DFT results

[DFT (LDA)] hexagonal zirconium diselenide (ZrSe2) (space group P63/mmc), isolated sheet, thickness of 3 layers: electron affinity = 5.95 eV; vs observed: ZrSe2 (P-3m1): electron affinity 5.02 eV ((001) face, photoemission threshold minus known band gap)
[DFT-PBEsol] NaC (space group I41/acd), (110) surface, 11.9 Å film: electron affinity = 1.83 eV
[DFT-PBEsol] (010)-oriented orthorhombic SnSi2Ge3 surface (space group Imm2), 18.2 Å thick hydrogen-passivated film: electron affinity = 3.70 eV
[DFT-PBE] ScSbSeTe2, sheet: electron affinity = 4.64 eV
[DFT-PBE] trigonal zinc silicon nitride (ZnSiN2) (space group P3m1), (11-20) facet, t_film = 9.1 Å: electron affinity = 4.01 eV
[hybrid DFT (HSE06)] rock-salt CaS (space group Fm-3m), (001) surface, 11.3 Å film: electron affinity = 1.95 eV
[r2SCAN+rVV10] (010)-oriented orthorhombic Cd2HgSTe2 surface (space group Imm2), t_film = 6.7 Å: electron affinity = 4.39 eV
[DFT-PBE] (11-20)-oriented rhombohedral ordered ZnS0.6Se0.4 surface (space group R3m), t_film = 5.9 Å: electron affinity = 3.64 eV